Simulation summary

1. LMP (Cc, monoclinic): r2SCAN+U largest atomic moment 4.10 μB, magnetisation 0.00 T, lead of parallel spins over the best other order -3 meV per magnetic atom; vs lab value: LiMnPO4 (olivine, Pnma): ordered moment 4.29 μB (for Mn)